{"formula": "SrCaFe2O5", "sg": "P212121", "xc": "DFT-r2SCAN", "crystallographic density D_x [g/cm^3]": 4.57, "E_compound − E_competing phases [meV atom⁻¹]": 2, "E_coh per atom [eV atom⁻¹]": 5.45}
{"formula": "Nd14O20Se", "sg": "P-3", "case": "(12-31) slab", "xc": "r²SCAN+U", "remark": "4f levels left out", "ionisation energy [eV]": 5.2}
{"formula": "Ba3Ga6O11(O2)", "sg": "C2", "xc": "DFT-r2SCAN", "E_form [eV atom⁻¹]": -2.3}
{"formula": "PaPdIn5", "sg": "P4/mmm", "xc": "DFT-r2SCAN", "V/N [Å³ per atom]": 24}
{"formula": "K12(AsO5)(AsO4)3", "sg": "P1", "xc": "r²SCAN+rVV10", "E_form [eV atom⁻¹]": -1.8}
{"formula": "Sc2HfN3", "sg": "P-3m1", "xc": "r²SCAN+rVV10", "net magnetic moment μ [μB per atom]": 0.0}
{"formula": "U3Au3Sn4", "sg": "I-43d", "xc": "DFT-r2SCAN", "E_form [eV atom⁻¹]": -0.4}
{"formula": "NiNb29N50", "sg": "Amm2", "xc": "DFT-r2SCAN", "crystallographic density D_x [g/cm^3]": 5.61, "E_compound − E_competing phases [meV atom⁻¹]": 60, "E_coh per atom [eV atom⁻¹]": 6.35, "total density of states (TDOS) at E_F [per eV per atom]": 0.14}
{"formula": "P2O3 (diphosphorus trioxide)", "sg": "P21", "case": "(001) slab", "xc": "r²SCAN+rVV10", "E_surf [J/m2]": 0.1}
{"formula": "TlZn7Sc15HfO32", "sg": "Cm", "xc": "r²SCANh", "crystallographic density D_x [g/cm^3]": 4.92, "E_compound − E_competing phases [meV atom⁻¹]": 75}
{"formula": "MnFeCoSb", "sg": "P21/m", "xc": "DFT-r2SCAN", "weighted surface energy γ̄ (Wulff shape) [J/m2]": 0.91, "proportion of the equilibrium particle surface occupied by the dominant facet type [%]": 26, "equilibrium morphology flatness": 1.15, "elongation of the Wulff shape": 1.36, "Wulff crystal sphericity": 0.88, "energy of formation for a particle 5 nanometres in size [eV atom⁻¹]": 0.131}
{"formula": "Mg4HfTi3N8", "sg": "R-3m", "xc": "an optimally tuned hybrid with spin-orbit coupling", "computed band gap [eV]": 1.2}
{"formula": "ThW6S8", "sg": "R-3", "case": "neutral missing S atom, S-rich", "xc": "DFT-r2SCAN", "energy of formation [eV]": 3.6}
{"formula": "1T-platinum(IV) sulfide", "sg": "P-3m1", "xc": "optB86b-vdW", "net magnetic moment μ [μB per atom]": 0.0}
{"formula": "Mg3ZnSc8Se16", "sg": "P2/m", "xc": "G0W0 with spin-orbit coupling", "computed band gap [eV]": 1.9}
{"formula": "ZrGaAl", "sg": "Cmmm", "xc": "DFT-r2SCAN", "G-modulus [GPa]": 75, "Young modulus [GPa]": 183}
{"formula": "EuUS2", "sg": "P4/nmm", "xc": "DFT-r2SCAN", "maximum magnetic moment on an individual atom [μ_B]": 6.73, "magnetization [T]": 0.00, "absolute spin polarisation at the Fermi level [%]": 0.00, "energy change from FM to the most stable non-FM ordering [meV per magnetic atom]": -9}
{"formula": "Mg6GeSe8", "sg": "Fm-3m", "xc": "DFT-r2SCAN", "crystallographic density D_x [g/cm^3]": 4.36, "E_compound − E_competing phases [meV atom⁻¹]": 58, "E_coh per atom [eV atom⁻¹]": 3.48}
{"formula": "NaSbS2 (sodium antimony disulfide)", "sg": "R3", "observed": "NaSbS2 (monoclinic, C2/c): band gap 1.73 eV (powder, 300 K, UV-Vis diffuse reflectance)", "xc": "DFT-r2SCAN", "computed band gap [eV]": 1.9}
{"formula": "MgGa2Al2O7", "sg": "P21/m", "xc": "DFT-r2SCAN", "computed band gap [eV]": 3.5}
{"formula": "BaCaAgIO6", "sg": "Pc", "xc": "DFT-HSE06", "E_form [eV atom⁻¹]": -1.5}
{"formula": "C3H6B5P5O20", "sg": "P21", "xc": "HSEsol", "computed smallest direct gap [eV]": 6.80, "crystallographic density D_x [g/cm^3]": 2.49, "E_compound − E_competing phases [meV atom⁻¹]": 35}
{"formula": "LiCa3YMg3SeS7", "sg": "R3m", "xc": "DFT-PBEsol", "crystallographic density D_x [g/cm^3]": 3.05, "E_compound − E_competing phases [meV atom⁻¹]": 29}
{"formula": "BaIr3O6", "sg": "C2/m", "case": "(001) slab", "xc": "DFT-r2SCAN", "remark": "on (001), nearest to Ba and O", "E_ads(dissociated H2, adjacent fragments, r2SCAN) [eV]": 0.56}
{"formula": "La2Pd6Ge", "sg": "Fm-3m", "xc": "DFT-r2SCAN", "crystallographic density D_x [g/cm^3]": 9.47, "E_compound − E_competing phases [meV atom⁻¹]": 25, "E_coh per atom [eV atom⁻¹]": 4.87, "total density of states (TDOS) at E_F [per eV per atom]": 0.22}
{"formula": "AgInTe2 (silver indium telluride)", "sg": "P-4m2", "case": "H interstitial defect", "xc": "r²SCAN+rVV10", "remark": "in a cell of 8 atoms, may include the filling of a band", "binding energy E_b of one inserted H atom [eV]": -1.38}
{"formula": "LiMgInTe3", "sg": "Cc", "xc": "DFT-r2SCAN", "incompressibility [GPa]": 28}
{"formula": "Cu3VO4 (copper(I) vanadate)", "sg": "I-42m", "xc": "r²SCANh", "net magnetic moment μ [μB per atom]": 0.0}
{"formula": "Mn2In2Ti4N5", "sg": "P-3m1", "xc": "DFT-r2SCAN", "crystallographic density D_x [g/cm^3]": 6.37, "E_compound − E_competing phases [meV atom⁻¹]": 41, "E_coh per atom [eV atom⁻¹]": 5.42, "total density of states (TDOS) at E_F [per eV per atom]": 0.36}
{"formula": "V14N15", "sg": "P-6m2", "xc": "DFT-r2SCAN", "crystallographic density D_x [g/cm^3]": 6.22, "E_compound − E_competing phases [meV atom⁻¹]": 68, "E_coh per atom [eV atom⁻¹]": 5.97, "total density of states (TDOS) at E_F [per eV per atom]": 0.23}
{"formula": "Ga2O3 (gallium(III) oxide)", "sg": "P-3m1", "observed": "Ga2O3 (β, C2/m): bulk modulus 202 GPa", "xc": "r²SCAN+rVV10", "incompressibility [GPa]": 99}
{"formula": "Ni3P2", "sg": "I4/mmm", "xc": "DFT-r2SCAN", "computed band gap [eV]": 0.0}